DFT results

MACE-MPA-0 (machine-learned potential) run on BaFeZnF6 (space group P312) (remark: without LO-TO splitting) finished: ω_max(Γ) = 402 cm⁻¹
DFT (PBEsol) run on CuAl2-type In2Cu, [001], [100] shear strain component = +1.5% (remark: without LO-TO splitting) finished: ω_max(Γ) = 172 cm⁻¹
DFT (PBEsol) run on MgYIr2Ga2 (space group P-3m1) (remark: without LO-TO splitting) finished: ω_max(Γ) = 301 cm⁻¹
DFT (PBEsol) run on ZrPd3Au2 (space group Cmmm), +2% biaxial strain in the (001) plane (remark: without LO-TO splitting) finished: ω_max(Γ) = 193 cm⁻¹
SevenNet-l3i5 (machine-learned potential) run on tetragonal NdFe2Si2 (space group No. 139) (remark: without LO-TO splitting) finished: ω_max(Γ) = 396 cm⁻¹
DFT (PBEsol) run on orthorhombic divanadium pentoxide (space group No. 59), (001) in-plane biaxial strain of -1% (remark: without LO-TO splitting) finished: ω_max(Γ) = 1046 cm⁻¹; vs expt.: unstrained V2O5 (Pmmn): highest zone-centre phonon = 992 cm⁻¹ (Raman spectroscopy)
HSE06 hybrid DFT run on tetragonal BaCdPt2Al (space group No. 119), lattice parameters set to BaCdPt2In values (remark: without LO-TO splitting) finished: ω_max(Γ) = 188 cm⁻¹
DFT (PBEsol) run on orthorhombic Ga2Al3P3As2 (space group No. 44), under 2 GPa pressure (remark: without LO-TO splitting) finished: ω_max(Γ) = 441 cm⁻¹
r2SCAN meta-GGA run on rhombohedral KBe2BO3F2 (space group No. 155), (10-10) in-plane biaxial strain of -1.5% (remark: without LO-TO splitting) finished: ω_max(Γ) = 1331 cm⁻¹
DFT (PBEsol) run on monoclinic tellurium(IV) oxide (space group No. 5), under 4.5 GPa pressure (remark: without LO-TO splitting) finished: ω_max(Γ) = 705 cm⁻¹; vs expt.: TeO2 (P41212): highest zone-centre phonon = 786 cm⁻¹ (at 85 K, by Raman scattering, on a single crystal)
DFT (PBEsol) run on rhombohedral InGa3P3Sb (space group No. 160), (0001) in-plane biaxial strain of -0.5% (remark: without LO-TO splitting) finished: ω_max(Γ) = 360 cm⁻¹
SevenNet-0 (machine-learned potential) run on tetragonal Cd5S4Te (space group No. 119) (remark: without LO-TO splitting) finished: ω_max(Γ) = 256 cm⁻¹
r2SCAN meta-GGA run on Na2Ga2OSe3 (space group C2) (remark: without LO-TO splitting) finished: ω_max(Γ) = 623 cm⁻¹
HSE06 hybrid DFT run on tetragonal CrCu3As2 (space group No. 115) (remark: without LO-TO splitting) finished: ω_max(Γ) = 265 cm⁻¹
SevenNet-0 (machine-learned potential) run on Fe5Al2 (space group R-3m) (remark: without LO-TO splitting) finished: ω_max(Γ) = 372 cm⁻¹
MACE-MPA-0 (machine-learned potential) run on cubic FeRhCoSi (space group No. 216), uniaxial [001] strain of +1% (remark: without LO-TO splitting) finished: ω_max(Γ) = 275 cm⁻¹
rVV10 run on rhombohedral dibismuth tritelluride (space group No. 166), uniaxial [1-100] strain of -3.6% (remark: without LO-TO splitting) finished: ω_max(Γ) = 136 cm⁻¹; vs expt.: unstrained Bi2Te3 (tetradymite, R-3m): highest zone-centre phonon = 134 cm⁻¹ (Raman spectroscopy)
rev-vdW-DF2 run on CTe2 (space group Pa-3), at 3 GPa (remark: doubtful: the differences between the cells may be largely numerical noise or rounding; without LO-TO splitting) finished: ω_max(Γ) = 1051 cm⁻¹
PET-OMat-S (machine-learned potential) run on hexagonal LaCuSi (space group No. 194), uniaxial [11-20] strain of -1.5% (remark: without LO-TO splitting) finished: ω_max(Γ) = 286 cm⁻¹
HSE06+D3 run on rhombohedral CS14 (space group No. 166), under 1.5 GPa pressure (remark: without LO-TO splitting) finished: ω_max(Γ) = 1566 cm⁻¹
PET-OMat-S (machine-learned potential) run on tetragonal CaCuIn5 (space group No. 123) (remark: without LO-TO splitting) finished: ω_max(Γ) = 174 cm⁻¹
r2SCAN meta-GGA run on monoclinic La3Y3InGa2Ge3 (space group No. 5), (001) in-plane biaxial strain of +1.5% (remark: without LO-TO splitting) finished: ω_max(Γ) = 177 cm⁻¹
r2SCAN meta-GGA run on LiScAuAl (space group F-43m) (remark: without LO-TO splitting) finished: ω_max(Γ) = 378 cm⁻¹
MACE-MPA-0 (machine-learned potential) run on Ti2TaAl5 (space group Pmm2) (remark: without LO-TO splitting) finished: ω_max(Γ) = 345 cm⁻¹
r2SCAN meta-GGA run on Sc3InN4 (space group C2/m) (remark: without LO-TO splitting) finished: ω_max(Γ) = 626 cm⁻¹
r2SCAN meta-GGA run on triclinic MgGa2O3Se (space group No. 1) (remark: without LO-TO splitting) finished: ω_max(Γ) = 674 cm⁻¹
rev-vdW-DF2 run on rhombohedral Sr2RuGa (space group No. 160), (0001) in-plane biaxial strain of +1.5% (remark: without LO-TO splitting) finished: ω_max(Γ) = 213 cm⁻¹
DFT (PBEsol) run on triclinic NaGe2H3O5 (space group No. 1) (remark: without LO-TO splitting) finished: ω_max(Γ) = 3552 cm⁻¹
r2SCAN meta-GGA run on tetragonal B2AsSb (space group No. 115), [100], [001] shear strain component = +3% (remark: without LO-TO splitting) finished: ω_max(Γ) = 683 cm⁻¹
GAM run on ScAlN2 (space group R-3m), at 10 GPa (remark: without LO-TO splitting) finished: ω_max(Γ) = 683 cm⁻¹
DFT (PBEsol) run on hexagonal zinc monoxide (space group No. 186), (11-20) in-plane biaxial strain of +0.5% (remark: without LO-TO splitting) finished: ω_max(Γ) = 539 cm⁻¹
r2SCAN meta-GGA run on monoclinic Cs2Te5 (space group No. 12) (remark: without LO-TO splitting) finished: ω_max(Γ) = 171 cm⁻¹